Simulation summary

When orthorhombic ordered Hf0.5Zr2.5Si2 (Amm2) is calculated with DFT-r2SCAN, the E_f is -0.91 eV per atom.

When tetragonal Ba2YFe3O8 (P4/mmm) is calculated with r2SCAN+U, the E_f is -2.56 eV per atom.

When Ta2WRu (Fm-3m) is calculated with isotropic Eliashberg theory in PBEsol, with spin-orbit coupling, the isotropic Eliashberg T_c with SOC is 0.0 K.

We ran DFT-r2SCAN on monoclinic La5Ir2O12 (C2/m) and found that its theoretical energy gap is 0.31 eV.

We ran DFT-r2SCAN on WC-type ZrSe and found that its mean absorption cross section per unit volume of a small sphere in water at wavelengths from 400 to 700 nm is 14.1 μm² per μm³.

We ran an optimally tuned hybrid with spin-orbit coupling on trigonal ordered Ga0.5Al0.5N (P3m1) and found that its theoretical energy gap is 4.87 eV.

We ran r2SCAN, for the best-conducting or the mean polarisation on monoclinic HfTi5C3 (C2/m) (remark: above a zero of ε1 at 0.87 eV that is too damped to count) and found that its first plasmon energy E_p (best-conducting or mean polarisation) is 16.56 eV.

When triclinic Cu2V2O7 (P-1) is calculated with Boltzmann equation in r2SCAN+U (remark: without scattering by spins), the κ_lat anisotropy ratio (max/min) at room temperature from BTE calculations using r2SCAN with a Hubbard U correction is 1.69, the lattice thermal conductivity along the least conductive direction at room temperature (BTE, r2SCAN+U) is 2.22 W/m·K and the κ_l,avg at room temperature from r²SCAN+U is 2.77 W/m·K.

When monoclinic Lu5Re2O12 (C2/m) is calculated with DFT-r2SCAN, the magnetic moment per atom is 0.00 μB per atom.

When α-Mg2V2O7 (P21/c) is calculated with perturbation theory (r2SCAN), the AMSET input high-frequency relative permittivity is 3.6.

When trigonal Ca2In2SeS4 (P-3m1) is calculated with TASK, the theoretical energy difference ΔE_g between the smallest direct and fundamental band gaps in TASK is 0.00 eV.

When orthorhombic Zr3ZnN (Cmcm) is calculated with phonons alone in r2SCAN, at 300 K, the r2SCAN electron mean free path at room temperature, including any spin-orbit correction is 3.4 nm and the electron-phonon resistivity ρ_e-ph at room temperature is 57.27 uOhm cm.

We ran r2SCAN+U on Li4Ti5V3O16 (P2/m) (remark: the magnetic order is undecided) and found that its magnetic moment per atom is 0.00 μB per atom.

When tetragonal SrGe3 (I4/mmm) is calculated with DFT-r2SCAN, the theoretical energy gap is 0.00 eV. When it is measured, the band gap is 0 eV (a metal, no gap).

We ran DFT-r2SCAN on a (011)-oriented orthorhombic PrAgZn surface (Imm2) and found that its surface formation energy is 0.87 J m-2.

We ran strained cells' stresses (r2SCAN) on tetragonal ordered ZnTe0.5Se0.5 (I-42d) and found that its longitudinal elastic modulus (AMSET input) is 94 GPa.

When 27R-SiC is calculated with DFT-r2SCAN, the r2SCAN-BTE phonon thermal conductivity at room temperature, maximised over all directions is 398.86 W/m·K.

We ran DFT-r2SCAN on tetragonal SrIrGe3 (I4mm) and found that its ρ_calc is 8.16 g/cm3, its energy relative to competing phases is -44 meV per atom, its cohesive energy is 4.69 eV per atom and its D(E_F) is 0.32 per eV per atom.

We ran phonons alone in r2SCAN, at 300 K on tetragonal Ni4Zn3Si (P4/mmm) and found that its r2SCAN electron mean free path at room temperature, including any spin-orbit correction is 15.8 nm and its intrinsic (phonon-limited) resistivity ρ_e-ph at room temperature (r²SCAN plus SOC correction, if any) is 8.41 uOhm cm.

We ran DFT-r2SCAN on monoclinic Cs2HfTe3 (C2/c) and found that its magnetic moment per atom is 0.00 μB per atom.

When rhombohedral ordered MgTe0.5Se0.5 (R3m) (temperature: 300) is calculated with Boltzmann equation in the hybrid HSE06, the average κ_L at room temperature (HSE06, BTE) is 12.61 W/m·K, the κ_L along the lowest-κ direction at room temperature (HSE06, BTE) is 10.82 W/m·K, the HSE06 Boltzmann-transport lattice thermal conductivity anisotropy (highest/lowest direction) at room temperature is 1.25 and the mean ratio of phonon linewidth to phonon frequency at room temperature from the Boltzmann equation with HSE06 force constants is 0.87 %.

We ran DFT-HSE06 on Mg4MnTe5 (I-4) and found that its theoretical min. direct gap is 3.28 eV and its theoretical electronic band gap E_g with SOC included is 3.06 eV.

We ran r2SCAN+rVV10 on tetragonal K4RuO4 (I4/m) and found that its E_f is -1.46 eV per atom.

We ran r2SCAN+rVV10 on monoclinic K2ThS3 (C2/m) and found that its atomic volume is 28.6 Å^3/atom.

We ran DFT-r2SCAN on the (221) surface of V6CoNi (Pm-3) (no spin) and found that its E_vac − E_F is 3.94 eV.

When a (011)-oriented orthorhombic Dy2Se2S surface (Immm) is calculated with r2SCAN+rVV10 (remark: 4f levels left out), the IP is 6.08 eV.

We ran DFT-r2SCAN on the (211) surface of Nb5GaSb2 (I4/mcm) and found that its E_vac − E_F is 3.84 eV.

We ran DFT-r2SCAN on Na4Si23 (Pm-3n) and found that its magnetic moment per atom is 0.00 μB per atom.

When trigonal NaLiZnS2 (P3m1) is calculated with r2SCAN+rVV10, the theoretical min. direct gap is 2.47 eV. In the lab, NaLiZnS2 (alloy, P-3m1) shows a band gap of 3.41 eV (UV-Vis transmission).

We ran DFT-HSE06 on monoclinic CsAg(SeO4)2 (C2/m) and found that its theoretical min. direct gap is 2.18 eV.

We ran DFT-r2SCAN on trigonal Mg2SnO4 (P-3m1) and found that its ρ_calc is 4.57 g/cm3, its energy relative to competing phases is 229 meV per atom and its cohesive energy is 4.86 eV per atom. When Mg2SnO4 (spinel, Fd-3m) is measured, the density is 4.864 g/cm³ (X-ray density).

We ran DFT-r2SCAN on tetragonal La4ThSb5 (I4/m) and found that its E_f is -1.47 eV per atom.